Within PBE+D3(BJ), ordered Zn0.5Cd0.5SiBi2 (I-4) (remark: doubtful: it includes the strain energy of another functional's geometry) is found to have an enthalpy of mixing ΔH_mix from the I-42d end members CdSiBi2 and ZnSiBi2 of 5.611 meV per atom.

Within GGA-PBEsol, LiAgCl2 (P4/mmm) is found to have a c13 of 35.26 GPa, a c33 of 72.01 GPa and a c44 of 10.84 GPa.

Within LDA, As substituting for Se (site 2 of 3) in Cd4Se3Te (Cm) (1 in 12) (remark: doubtful: it includes the strain energy of another functional's geometry) is found to have a substitution energy E_sub of 1.77 eV.

Within PET-MAD-S 1.6 (machine-learned potential), La2SSe2 (P-6m2) is found to have a G_VRH of 10.01 GPa, a Hill-averaged Young's modulus of 28.02 GPa, a c11 of 68.00 GPa, a c12 of 61.28 GPa, a c13 of 13.49 GPa and a c33 of 106.1 GPa.

Within GGA-PBE, LuCu4Al8 (Immm) is found to have a unit cell dimension a of 5.111 Å, a b of 8.803 Å and a c lattice constant of 8.803 Å.

Within GGA-PBE, AlTa (P-6m2) is found to have a volume of 17.3 A^3/atom.

In experiments on CdCl2 (R-3m), the band gap is 6.4 eV (single crystal, near-normal-incidence reflectance). cadmium chloride (CdCl2) (R-3m) was studied in PBE+D3, where its theoretical bandgap energy equals 3.50 eV.

Within HSE06@PBE, the (110) surface of GeSiO4 (C2221) (10.1 Å film) is found to have an IP of 9.75 eV.

Within GGA-PBE, an O3-TiNaO2(11-20) slab (thickness t = 4.5 Å) is found to have a DOS within ~0.2 eV of EF of 0.171 states/eV per atom.

Within rev-vdW-DF2, a freestanding sheet of 1T-platinum diselenide (1-layer) is found to have an IP of 5.86 eV.

ordered Sn0.5Si0.25Ge0.25O2 (Pmmm) was studied in SCAN, where its average electron effective mass equals 0.25 m₀.

A neutral Se-on-Te antisite (site 2 of 4) in Zn3SeTe2 (P3m1) (36-site supercell, all Δμ = 0 relative to the elemental phases) was studied in MACE-MPA-0 (machine-learned potential), where its E_form equals -0.40 eV.

Within r²SCAN, the (11-20) surface of Hg5S3Te2 (R3m) (6.6 Å film) is found to have an electron affinity χ of 4.36 eV.

The (11-20) surface of SnHfGe2 (R3m) (4.3 Å film) was studied in GGA-PBE (remark: doubtful: the cells may differ in a second way, such as a distortion that only some of them made, so their differences needn't come from the stated change), where its surface energy equals 0.50 J/m^2.

B6P5As (Cm) was studied in GGA-PBEsol, where its E_form equals -0.36 eV/atom.

Within HSE06@PBE, ordered Mg0.25Cd0.5Hg0.25Se (Cm) is found to have a theoretical bandgap energy of 1.44 eV.

NiAlCu12Ti2 (Fmm2) was studied in GGA-PBEsol, where its DOS within ~0.4 eV of EF equals 0.580 states/eV per atom and its enthalpy of mixing ΔH_mix from the Pmm2 end members TiCu6Al and TiCu6Ni equals 0.427 meV per atom.

In experiments on VO2 (P21/c), the band gap is 0.7 eV (300 K). VO2 (Pnma) was studied in GGA-PBE, where its theoretical bandgap energy equals 0.00 eV.

Within r²SCAN, an AlCuAg(100) slab (Imm2) (thickness t = 9.1 Å) is found to have a surface energy of 1.46 J/m^2.

Se incorporated on the S sublattice (next to 3 Bi) in BiSb3S2Te4 (Cm) (1 out of 6) was studied in RPBE+D3 (remark: doubtful: it includes the strain energy of another functional's geometry), where its substitution energy E_sub equals -0.02 eV.

Within GGA-PBE, an ordered Mg0.5Zn0.5O(10-10) slab (R-3m) (thickness t = 5.3 Å) is found to have an electron affinity χ of 3.77 eV.

Within PBE+D3, a GeSi2N4(010) slab (P2_1/m) (thickness t = 7.4 Å) (remark: doubtful: it includes the strain energy of another functional's geometry) is found to have a surface energy of 2.62 J/m^2.

Within LDA, a NbAlN2(11-20) slab (R-3m) (thickness t = 8.7 Å) (remark: doubtful: it includes the strain energy of another functional's geometry) is found to have a surface energy of 3.12 J/m^2.

A neutral N interstitial defect in Cr2CuSe4 (Fd-3m) (28-atom simulation cell) was studied in LDA, where its DOS within ~0.4 eV of EF equals 0.373 states/eV per atom, its degree of spin polarisation around EF equals 51.08 %, its net spin magnetic moment per cell equals 19.03 Bohr magnetons and its maximum local spin moment equals 2.500 Bohr magnetons.